First-principles data

When rocksaline MgMoN₂ (+2% biaxial strain parallel to (0001)) is calculated with PET-MAD-S 1.6 (machine-learned potential), the strain energy is 14.90 meV atom⁻¹ and the half-trace of the in-plane stress tensor (compression negative) is 12.09 GPa. When antifluorite Mg₂Si ([001] axis strained uniaxially by -1.5%) is calculated with PBEsol, the transverse sound velocity v_t of the polycrystalline aggregate is 4.714 km s⁻¹ and the Debye temperature (elastic) is 562.2 K. Experiment gives unstrained Mg2Si (Fm-3m) a Debye temperature of 578 K (from elastic constants, from measured elastic constants). We ran PET-OMAD-S (machine-learned potential) on yttrium palladium silicide (YPd₂Si₂) (I4/mmm) (remark: without LO-TO splitting) and found that its highest optical phonon frequency at Γ is 442 cm^-1. We ran PET-OMAD-S (machine-learned potential) on vanadium niobium carbide (VNbC) (P3m1) and found that its bulk modulus K is 204 GPa.